Calculated properties

Within PET-OMat-S (machine-learned potential), Ru$_{5}$Cu$_{2}$Al$_{7}$ (space group P4/mmm, #123) (+0.8% (001) biaxial strain) is found to have a V/N of 13.6 A^3/atom.
A sheet of GaTe was studied in HSEsol, where its theoretical minimum vertical band gap equals 2.700 eV.
Within GGA-PBEsol, monoclinic Fe$_{3}$Se$_{4}$ (space group C2/m, #12) (NSP calculation) (remark: doubtful: it includes the strain energy of another functional's geometry) is found to have a ΔE relative to the FM-initialized calculation of -10.95 meV per Fe atom.
ordered Cd$_{0.75}$Zn$_{0.25}$Se$_{0.5}$Te$_{0.5}$ (space group P3m1, #156) (ε_[0001] = -3%, uniaxial) was studied in Stillinger-Weber (force field), where its V/N equals 28.8 A^3/atom.
Within GFN1-xTB (tight binding), GaAl$_{5}$P$_{6}$ (space group Cm, #8) (+1% (100) biaxial strain) is found to have a V/N of 21.8 A^3/atom.
ScGaAl$_{2}$O$_{6}$ (space group Pm, #6) was studied in GGA-PBEsol, where its CBM effective mass equals 0.41 m0.
Cu$_{2}$FeSnS$_{4}$ (space group Fmm2, #42) (+1.5% (001) biaxial strain) was studied in GGA-PBE, where its V/N equals 20.3 A^3/atom. As measured, unstrained Cu2FeSnS4 (P-42m) has a volume of 19.84 Å³/atom (diffraction).
Within PBE0@PBE, Sn$_{2}$ZnO$_{3}$ (space group Cmm2, #35) is found to have a theoretical minimum vertical band gap of 2.527 eV.